Simulation summary

1. tetragonal B7N4P3 (space group I-4m2), at 4.5 GPa: HSE06 hybrid DFT computed direct band gap 1.623 eV
2. calcium ferrite-type CaAl2O4 (space group Pnma): HSE06 hybrid DFT computed direct band gap 6.787 eV
3. MgCd4S5 (space group R3m), -2.4% biaxial strain in the (11-20) plane: GGA-PBEsol computed direct band gap 1.230 eV
4. tetragonal Zn4RbP2As (space group P4/mmm): DD-r²SCANH computed direct band gap 1.109 eV
5. HfTi2O6 (space group Cm): TPSSh computed direct band gap 3.470 eV
6. ScMoN3 (space group Ama2): rev-vdW-DF2 computed direct band gap 1.264 eV
7. In2Ga2P3As (space group Cmm2), on the lattice of In2Ga2P3Sb: HSE06 hybrid DFT computed direct band gap 1.072 eV
8. trigonal Al5GaSbAs5 (space group P3m1): HSE06 hybrid DFT computed direct band gap 0.929 eV
9. trigonal GaHgBr (space group P3m1), on the lattice of HgGaCl: HSE06 hybrid DFT (remark: doubtful: the gap is so narrow that the bands may be crossed or inverted) computed direct band gap 1.723 eV
10. rhombohedral GaAcF6 (space group R-3m), at 8 GPa: r²SCAN50 computed direct band gap 13.24 eV
11. tetragonal PbPO2Br (space group I4mm): r2SCAN meta-GGA computed direct band gap 1.559 eV
12. Mg2AsPS6 (space group R3): mBEEF computed direct band gap 2.571 eV
13. trigonal ZnHg2MgTe4 (space group P3m1), +3.38% shear strain between [11-20] and [0001]: GGA-PBEsol (remark: doubtful: the gap is so narrow that the bands may be crossed or inverted) computed direct band gap 0.099 eV
14. Cs2LiAuF6 (space group I4/mmm), +4.5% shear strain between [110] and [001]: HSE06 hybrid DFT computed direct band gap 3.886 eV
15. monoclinic lithium triniobate (space group Cm), at 8 GPa: HSE06 hybrid DFT computed direct band gap 4.090 eV [lab value: LiNb3O8 (P21/c) at ambient pressure: band gap 3.76 eV (powder, diffuse reflectance)]
16. tetragonal AgLaF4 (space group P4/mmm): PBE0-1/3 computed direct band gap 6.567 eV, median optical excitation energy 15.69 eV